DFT results

compound & symmetry & system & functional & result & expt. \\
\hline
beta-Co & - & substitutional Ni dopant (NiCo), 6.25% Ni substitution & PBEsol & lattice constant a 3.461 Å; mean distance from the doped site to its 12 nearest neighbours 2.450 Å; change in volume per atom -0.159 % & - \\
Li$_2$PdO$_2$ & Immm & - & PBE & lattice constant a 3.026 Å; lattice constant b 3.791 Å; lattice constant c 9.265 Å & a = 2.975, b = 3.74, c = 9.354 Å (diffraction, on the paper's own axes) \\
V3Cr & Fm-3m & Ta substituting for V (next to 4 Cr and 4 V), 1 in 24 & r²SCAN & lattice constant a 5.902 Å; mean distance from the doped site to its 8 nearest neighbours 2.616 Å; change in volume per atom 1.302 % & - \\
InSc$_3$N$_4$ & Pmm2 & Mg replacing Sc (MgSc) (site 3 of 3), biaxial ε$_∥$ = +2% in (001) ∥ {10-10}_hex of the parent lattice, 1 of every 12 & PBE & lattice constant a 3.819 Å; lattice constant b 4.669 Å; lattice constant c 6.333 Å; mean distance from the doped site to its 5 nearest neighbours 2.239 Å; change in volume per atom -0.280 % & - \\
GeSi$_4$ & C2/m & Ga replacing Ge (GaGe), substitution level 1/6 & PBE & lattice constant a 6.782 Å; lattice constant b 3.918 Å; lattice constant c 16.09 Å; mean distance from the doped site to its 4 nearest neighbours 2.419 Å; change in volume per atom 0.185 % & - \\
PaPt$_3$ & P6$_3$/mmc & - & r²SCAN & lattice constant a 5.717 Å; lattice constant c 5.083 Å & a = 5.704, c = 4.957 Å (powder, Debye-Scherrer X-ray diffraction) \\
Hf$_2$Ta$_2$NbC$_5$ & C2/m & - & r²SCAN & lattice constant a 10.63 Å; lattice constant b 3.204 Å; lattice constant c 7.846 Å & - \\
MoTaS3Se & P3m1 & - & PBE+D3(BJ) & lattice constant a 3.259 Å; lattice constant c 12.14 Å & - \\